DFT results

Sc2NbFe9 (R-3m) was studied in r²SCAN, where its magnetic moment on the scandium atom equals -0.59 Bohr magnetons and its magnetic moment on the niobium atom equals -1.09 Bohr magnetons. Tl3NpBr2F6 (P-3m1) was studied in r²SCAN, where its magnetic moment on the neptunium atom equals 1.78 Bohr magnetons. Mn6CoPt (P4/mmm) was studied in r²SCAN, where its magnetic moment on the cobalt atom equals 1.14 Bohr magnetons. In the lab, CeScSi (P-1) shows an ordered moment of 1.51 μB (for Ce, 1.5 K, neutron powder diffraction). Within r²SCAN, CeScSi (I4/mmm) is found to have a magnetic moment on the cerium atom of 1.21 Bohr magnetons, a magnetic moment on the scandium atom of 0.26 Bohr magnetons and a magnetic moment on the silicon atom of -0.06 Bohr magnetons. Within r²SCAN+rVV10, K2PuCl5 (Pnma) is found to have a magnetic moment on the plutonium atom of 4.72 Bohr magnetons. Within r²SCAN, WPd12Sn3 (P4/mmm) is found to have a magnetic moment on the tungsten atom of 0.60 Bohr magnetons. NiRh4Si2 (R-3m) was studied in r²SCAN, where its magnetic moment on the nickel atom equals 0.90 Bohr magnetons. Within r²SCAN, Cs2BO3 (P63/mmc) is found to have a magnetic moment on the oxygen atom of 0.22 Bohr magnetons. Rb2CePaTe4 (P2/m) was studied in r²SCAN+rVV10, where its magnetic moment on the cerium atom equals 1.15 Bohr magnetons and its magnetic moment on the protactinium atom equals 1.50 Bohr magnetons. Within r²SCAN, CrNiRh2 (P4/mmm) is found to have a magnetic moment on the chromium atom of 2.67 Bohr magnetons, a magnetic moment on the nickel atom of -0.89 Bohr magnetons and a magnetic moment on the rhodium atom of -0.62 Bohr magnetons. Within r²SCAN+rVV10, CrTi4Te8 (C2/m) is found to have a magnetic moment on the chromium atom of 3.49 Bohr magnetons. Within r²SCAN+rVV10, Al2AmSe4 (Cccm) is found to have a magnetic moment on the americium atom of 6.68 Bohr magnetons. Fe3Pd12Pt (P4/mmm) was studied in r²SCAN, where its magnetic moment on the platinum atom equals 0.20 Bohr magnetons. RbBa2PuI8 (P2/m) was studied in r²SCAN+U, where its magnetic moment on the plutonium atom equals 4.93 Bohr magnetons. Within r²SCAN+rVV10, C26H24Cl2CoN4O8 (P-1) is found to have a magnetic moment on the cobalt atom of 2.60 Bohr magnetons. Sr3LaMnCrO8 (Amm2) was studied in r²SCAN+U, where its magnetic moment on the manganese atom equals 2.51 Bohr magnetons and its magnetic moment on the chromium atom equals -2.34 Bohr magnetons. Ba3Sr12Mg (P4/mmm) was studied in r²SCAN, where its magnetic moment on the magnesium atom equals -0.09 Bohr magnetons. Within r²SCAN, V6MnAl (Pm-3) is found to have a magnetic moment on the vanadium atom of 0.34 Bohr magnetons and a magnetic moment on the manganese atom of -2.64 Bohr magnetons. SrEuO(BO3) (Pnma) was studied in r²SCAN, where its magnetic moment on the europium atom equals 5.95 Bohr magnetons. Within r²SCAN+U, Sr3Fe2PtO9 (P-3m1) is found to have a magnetic moment on the iron atom of 3.69 Bohr magnetons and a magnetic moment on the platinum atom of 0.43 Bohr magnetons. Within r²SCAN, Ag2PuO4 (P2/m) is found to have a magnetic moment on the plutonium atom of 1.67 Bohr magnetons. Within r²SCAN, YZr2Co9 (R3m) is found to have a magnetic moment on the yttrium atom of -0.26 Bohr magnetons. K2TlUCl6 (C2/m) was studied in r²SCAN+U, where its magnetic moment on the uranium atom equals 2.71 Bohr magnetons. Within r²SCAN+U+rVV10, TlSrMn2Br8 (P-3) is found to have a magnetic moment on the manganese atom of 4.27 Bohr magnetons.